Computed values

compound & space group & case & theory & remark & maximum zone-center phonon frequency (no LO-TO splitting) [cm-1] & measured \\
\hline
InGaS2 & P-6m2 & - & r²SCAN+rVV10 & without LO-TO splitting & 341 & - \\
Hg3SeTe2 & P3m1 & - & PET-OMAD-S (machine-learned potential) & without LO-TO splitting & 158 & - \\
HgSiSb2 & R3m & - & PET-OMAD-S (machine-learned potential) & without LO-TO splitting & 328 & - \\
Rb2Cs2PCl & R-3m & - & PET-OMat-S (machine-learned potential) & without LO-TO splitting & 176 & - \\
YSc2N3 & P-3m1 & - & r²SCAN+rVV10 & without LO-TO splitting & 639 & - \\
LiInO2 & I41/amd & +3.6% biaxial strain in the (001) plane & DFT (PBEsol) & without LO-TO splitting & 513 & - \\
Ga3TeSe2 & Cm & - & MACE-MPA-0+D3(BJ) (machine-learned potential) & without LO-TO splitting & 277 & - \\
CuAu-ordered InGaSb2 & - & -1% strain applied along the [110] axis & DFT (PBEsol) & without LO-TO splitting & 203 & - \\
La2ScAl3O9 & Cmmm & - & MACE-MPA-0 (machine-learned potential) & without LO-TO splitting & 775 & - \\
hcp Pd & P63/mmc & shear strain of +6.75% between the [1-100] and [0001] directions & r2SCAN meta-GGA & without LO-TO splitting & 217 & - \\
Pb2NbSnO6 & P4/mmm & - & SevenNet-l3i5 (machine-learned potential) & without LO-TO splitting & 599 & - \\
CsRbAgInCl6 & F-43m & - & DFT (PBEsol) & without LO-TO splitting & 292 & - \\
Ti2CSn MAX phase & P63/mmc & -0.8% biaxial strain in the (0001) plane & PET-MAD-S 1.6 (machine-learned potential) & without LO-TO splitting & 576 & - \\
CrMoC2 & R-3m & - & PET-OMat-S (machine-learned potential) & without LO-TO splitting & 668 & - \\
WMoS4 & P-6m2 & - & rev-vdW-DF2 & without LO-TO splitting & 460 & - \\
hexagonal LaCl3 & - & biaxially strained by +1.2% in the (0001) plane & DFT (PBE) & without LO-TO splitting & 237 & unstrained LaCl3 (P63/m): highest zone-centre phonon = 217 cm⁻¹ (Raman scattering) \\